YScZn in P4/nmm, No. 129 by DFT-PBEsol -> shear modulus G 33 GPa, E 84 GPa
ScIn3S6 in R3, No. 146 by derived from AMSET without the carriers' screening of phonons (r²SCAN's bands fitted to HSE06's, with spin-orbit coupling), and from the phonons' Boltzmann equation (r²SCAN+rVV10) -> ZT_max (p-type, T = 900 K, κph scaled from 300 K) 0.563
Ag6SiO4(SO4) in I41/amd, No. 141, (101) slab by DFT (r2SCAN) -> surface formation energy 0.5 J/m2
CsHoZnTe3 in Cmcm, No. 63 by hybrid DFT (HSE06) (remark: 4f moments left out) -> net magnetic moment μ 0.0 μ_B/atom
VIrBe4 in P63mc, (20-21) surface by DFT (r2SCAN) -> surface formation energy 2.7 J/m2
PmAg3Te3 in R-3 by hybrid DFT (HSE06) (remark: 4f moments left out) -> net magnetic moment μ 0.0 μ_B/atom
orthorhombic neodymium chromite by r²SCAN+U -> formation energy per atom -3.2 eV atom⁻¹
Lu5Pb3 in P63/mcm, No. 193 by DFT (r2SCAN) -> formation energy per atom -0.6 eV atom⁻¹
Bi6O8S in R-3, No. 148 by r²SCANh -> formation energy per atom -1.1 eV atom⁻¹
NaNbSe2 in P63/mmc, No. 194 by r²SCAN+rVV10 -> highest principal lattice thermal conductivity (LTC) at 300 K from an r2SCAN phonon BTE calculation 12.63 W/(m·K)
Zr2Cu in I4/mmm, (103) surface by DFT (r2SCAN) -> work function φ 3.9 eV
BaPt5Ge2 in Pnma, No. 62 by DFT (r2SCAN) -> density 13.90 g cm⁻³, formation energy with respect to competing phases 40 meV atom⁻¹, cohesion energy 5.39 eV atom⁻¹, density of states at the Fermi level 0.46 per eV per atom
indium antimonide-IV in Cmcm, No. 63, (010) slab by r²SCAN+rVV10 -> surface formation energy 0.4 J/m2
Ag2AlBS4 in I-4, No. 82 by r²SCAN+rVV10 -> net magnetic moment μ 0.0 μ_B/atom
Ba2Zr7O16 in R-3 by hybrid DFT (HSE06) -> computed minimum direct energy gap 5.68 eV, computed SOC-corrected band gap 5.45 eV
VCo4Ga3 in I4/mmm, No. 139 by DFT (r2SCAN) -> compression modulus 187 GPa
rhombohedral molybdenum disulfide by r²SCAN+rVV10 -> V/N 18 Å³/atom [measured: volume = 17.61 Å³/atom (diffraction)]
Rb2AgTaS4 in Fddd, No. 70 by HSEsol -> V/N 29 Å³/atom [measured: volume = 29.64 Å³/atom (diffraction)]
hexagonal zinc metatitanate by G₀W₀@r²SCAN -> offset of the lowest direct bandgap above the fundamental bandgap in one-shot GW before excitonic corrections 0.02 eV
CuHg2GaS4 in I-42m, No. 121 by hybrid DFT (HSE06) -> computed minimum direct energy gap 1.11 eV, density 6.18 g cm⁻³, formation energy with respect to competing phases 19 meV atom⁻¹
MgZn2N2 in P-3m1, No. 164, (0001) slab by DFT (r2SCAN) -> ionization potential 3.6 eV
MnIn2F6 in P-1, No. 2 by r²SCAN+rVV10 -> computed Kane energy at the minimum direct band gap 0.37 eV
Ba4P2O in Cmce, No. 64, (110) slab by r²SCAN+rVV10 -> surface formation energy 0.7 J/m2
Mg4HgS5 in Cmc21, No. 36 by r²SCANh -> net magnetic moment μ 0.0 μ_B/atom